When a free-standing 2D crystal of bismuth telluride [R-3m] (2 ML) is calculated with PBE, the valence band maximum below the vacuum level is 4.95 eV. When Bi2Te3 (R-3m) is measured, the ionisation energy is 5.3 eV (photoemission threshold). When the (010) surface plane of GaAl2P3 [Imm2] (5.8-Å-thick slab) is calculated with WC, the valence band maximum below the vacuum level is 5.54 eV. We ran PBE on the (010) surface plane of LiCoF4 [P21/c] (7.2-Å-thick slab) (remark: not the ground state) and found that its valence band maximum below the vacuum level is 7.62 eV. We ran PBEsol on the (100) surface plane of GaAl2N3 [Cmc21] (14.1-Å-thick slab) and found that its valence band maximum below the vacuum level is 5.93 eV. We ran LDA on the (001) surface of TiGe2O6 [C2] (11.6 Å film) (remark: doubtful: the cells may differ in a second way, such as a distortion that only some of them made, so their differences needn't come from the stated change) and found that its valence band maximum below the vacuum level is 8.63 eV. We ran PBE on the (111) surface of Cs2SnI6 [Fm-3m] (13.9 Å film) and found that its valence band maximum below the vacuum level is 5.72 eV. In the lab, Cs2SnI6 (Fm-3m) shows an ionisation energy of 5.94 eV (powder, 300 K, UPS). We ran r2SCAN+rVV10 on a free-standing 2D crystal of SnGeBi4Te8 [C2/m] (2 ML) and found that its valence band maximum below the vacuum level is 5.06 eV. We ran rev-vdW-DF2 on the (11-20) surface plane of SnSiGe2 [R3m] (slab thickness 6.3 Å, H-passivated) and found that its valence band maximum below the vacuum level is 4.88 eV.